DFT results

the lithium tantalum niobium oxide Li₂TaNbO₆ [R3, no. 146] (under biaxial strain of +0.75% in the (0001) plane) was studied in HSE06@PBE, where its computed lowest direct band-gap energy E_dir equals 5.454 eV. A freestanding sheet of GaInSSe (biaxially strained in plane by -1%) was studied in HSE06@PBE, where its computed lowest direct band-gap energy E_dir equals 2.178 eV. ordered PtS₁.₅Se₀.₅ [P3m1, no. 156] (at 1 GPa) was studied in GLLB-SC, where its computed lowest direct band-gap energy E_dir equals 0.980 eV. Within HSE06, the scandium indium gallium nitride Sc₃In₂GaN₆ [R3, no. 146] is found to have a computed lowest direct band-gap energy E_dir of 2.601 eV. Within HSE06@PBE, GaBNAs [P-6m2, no. 187] (at 1 GPa) is found to have a computed lowest direct band-gap energy E_dir of 1.058 eV. the niobium oxide Nb₂O₅ [Cmmm, no. 65] ([100] axis strained uniaxially by -0.8%) was studied in HSE06@PBE, where its computed lowest direct band-gap energy E_dir equals 4.096 eV. In experiments on unstrained Nb2O5 (orthorhombic, Pbam), the band gap is 3.5 eV. the indium gallium oxide InGaO₃ [Cm, no. 8] (under biaxial strain of +2.4% in the (001) plane) was studied in PBEsol, where its computed lowest direct band-gap energy E_dir equals 1.120 eV. In experiments on unstrained InGaO3 (β-Ga2O3 type, C2/m), the band gap is 3.3 eV (approximate). zinc-blende CuBr was studied in GW (G0W0 from PBE), where its computed lowest direct band-gap energy E_dir equals 0.962 eV. Experiment gives it a band gap of 2.94 eV (cubic, 293 K). Within GW (G0W0 from PBEsol), HfZr3O8 [P-4m2] (+0.75% biaxial strain in the (100) plane) is found to have a computed lowest direct band-gap energy E_dir of 5.764 eV. hexagonal H₂CdO₂ (under biaxial strain of -2.4% in the (0001) plane) was studied in HSE06@PBE, where its computed lowest direct band-gap energy E_dir equals 3.711 eV. WZ InP was studied in PBEsol, where its computed lowest direct band-gap energy E_dir equals 0.647 eV. In the lab, InP (P63mc) shows a band gap of 1.42 eV (nanostructure, 300 K, photoluminescence). In₂Na₂GeS₆ [Cc, no. 9] was studied in PBEsol, where its computed lowest direct band-gap energy E_dir equals 2.237 eV. Measurements on In2Na2GeS6 (Cc) find a band gap of 3.17 eV (powder, 298 K, UV-vis diffuse reflectance). In2GaAlAs4 [Cm] was studied in PBEsol, where its computed lowest direct band-gap energy E_dir equals 0.209 eV. Within HSE03, zinc-blende GaAs is found to have a computed lowest direct band-gap energy E_dir of 1.232 eV. When it is measured, the band gap is 1.42 eV (300 K, bulk). Within PBE+U, HfZrO4 [I-4m2] is found to have a computed lowest direct band-gap energy E_dir of 4.136 eV. the yttrium chloride YCl₃ [P6₃/m, no. 176] was studied in r2SCAN, where its computed lowest direct band-gap energy E_dir equals 4.495 eV. Within r2SCAN0, wurtzite CdSe [P63mc] (at 2 GPa) is found to have a computed lowest direct band-gap energy E_dir of 2.781 eV. In the lab, CdSe (hexagonal, P63mc) at ambient pressure shows a band gap of 1.7 eV. Within HSE06@PBE, NbTaAl₂Pb₄O₁₂ [I4/mmm, no. 139] is found to have a computed lowest direct band-gap energy E_dir of 2.738 eV. Within HSE06, HfSiO4 [Cmmm] (-1.2% biaxial strain in the (001) plane) is found to have a computed lowest direct band-gap energy E_dir of 3.541 eV. Within LDA (VWN), the lithium bismuth niobium oxide Li₂BiNbO₆ [R-3, no. 148] is found to have a computed lowest direct band-gap energy E_dir of 1.486 eV. Within PBE+D3, trigonal Te [P3121] (+1% uniaxial strain along [1-100]) (remark: doubtful: the gap is so narrow that the bands may be crossed or inverted) is found to have a computed lowest direct band-gap energy E_dir of 0.116 eV. Experimentally, unstrained Te (P3121) has a band gap of 0.33 eV (298 K). Y₂SiWO₈ [I-4, no. 82] ([001] axis strained uniaxially by +1.5%) was studied in HSE06@PBE, where its computed lowest direct band-gap energy E_dir equals 4.865 eV. hexagonal K₃Sb was studied in PBE0, where its computed lowest direct band-gap energy E_dir equals 1.501 eV. As measured, it has a band gap of 1.1 eV (hexagonal, n-type photocathode). Within rVV10, ordered Sn₀.₅Ge₀.₅S [Pmn2₁, no. 31] is found to have a computed lowest direct band-gap energy E_dir of 1.252 eV.